Simulation summary

| Formula | Space group | Case | Method | Remark | Theoretical electronic band gap [eV] | measured |
|---|---|---|---|---|---|---|
| trigonal Cd1 S4 Zn3 (11-20) | P3m1 | 7.8 Å film | PBE+D3(BJ) | - | 2.56 | Cd0.25Zn0.75S (alloy, P63mc): band gap 3.2 eV (film, optical absorption) |
| 1T-HfSe2 | - | - | DFT-LDA | doubtful: the gap is so narrow that the bands may be crossed or inverted | 0.03 | band gap 1.1 eV |
| ceria (CeO2) | Fm-3m | - | GGA-PBE | - | 1.86 | band gap 3.2 eV (fluorite, single crystal, UV-visible absorption) |
| orthorhombic Ge1 O4 Si1 | C2221 | - | HSE | - | 6.15 | - |
| orthorhombic Lu2 N3 Y1 (010) | Immm | 9.6 Å film | HSE | - | 1.13 | - |
| monoclinic Co1 Cu1 (100) | C2/m | 4.0 Å film | vdW-DF-cx | - | 0.00 | - |
| Mo5Se7Te3 | Cm | sheet, 2 layers | rev-vdW-DF2 | - | 0.86 | - |
| rhombohedral Bi2 S1 Se2 | R-3m | - | r2SCAN+rVV10 | - | 0.36 | - |